Computed values

compound	space group	case	method	remark	result	measured
NiAl	-	(11-20) film, about 8 Å thick ({110} on the underlying cubic axes)	r²SCAN	-	mean density of states in a window of roughly ±0.2 eV centred on E_F 0.549 states/eV per atom	-
Nb3NiZn	I4mm	-	PET-OMat-S (machine-learned potential)	-	lowest optical phonon frequency at Γ (imaginary shown as negative) 93.35 1/cm	-
InCu3O2	R-3m	neutral vacant Cu site, periodic cell with 24 atoms	GGA-PBEsol	-	average outward displacement of the defect's nearest neighbors 0.040 angstrom; maximum host-atom displacement 0.290 angstrom	-
CsI	-	film with its surfaces parallel to the (110) planes, approximately 11 Å thick, with Tl on the outermost Cs sites	DFT-LDA	-	conduction band minimum below the vacuum level 3.4 eV	-
InAlN2	Pna21	(100) surface, 5.7 Å film	DFT-LDA	doubtful: it includes the strain energy of another functional's geometry	E_surf 1.9 J/m²	-
1T-HfSe2	-	nanosheet, thickness 1 layer	HSE06@PBE	-	ionization potential 5.9 eV	-
Zr12MnNiTe4	P-62m	-	r²SCAN	-	bulk modulus B_0 120 GPa	-
Y2Si3N4O3 melilite	-	(1 0 0)-oriented surface, film 3.8 angstroms in thickness	GGA-PBE	-	ionization potential 5.0 eV	-
FeBiI	Pmn21	(100) surface, 9.3 Å film	GGA-PBEsol	-	spin polarization near E_F -31.16 %; maximum spin magnetic moment on a single atom 2.246 μ_B	-
rutile TiO2	P42/mnm	(100) surface, 13.8 Å film	LAK	-	conduction band minimum below the vacuum level 5.4 eV	TiO2 (rutile, P42/mnm): electron affinity = 4 eV (single crystal, vacuum-reduced n-type, derived using Au work function 4.9 eV, Au Schottky barrier height)
InGa3Sb4	P-43m	-	SevenNet-l3i5 (machine-learned potential)	-	longitudinal sound velocity v_l (polycrystalline) 3.087 km/s; polycrystalline transverse sound velocity 1.746 km/s; Debye temperature from elastic constants 183.4 K	-
Zn4SnSiO8	I-4	Li dopant on a Zn site, 1 of 8 replaced	GGA-PBEsol	-	substitution energy 0.7 eV	-
hcp Pd	P63/mmc	(0001) surface, 6.8 Å film	r²SCAN	-	mean density of states in a window of roughly ±0.2 eV centred on E_F 2.032 states/eV per atom	-
Ga3PAs2	Cm	N dopant on a P site, 1 of 6 replaced	PET-OMat-S (machine-learned potential)	-	substitution energy 1.1 eV	-
Fe2RuPb	Fm-3m	(1 1 0)-oriented surface, film 6.5 angstroms in thickness	GGA-PBEsol	-	E_surf 1.1 J/m²	-
gamma-InSe	R3m	nanosheet, 3 layers thick	rev-vdW-DF2	-	conduction band minimum below the vacuum level 5.0 eV	InSe (layered, R3m): electron affinity = 4.45 eV (few layers)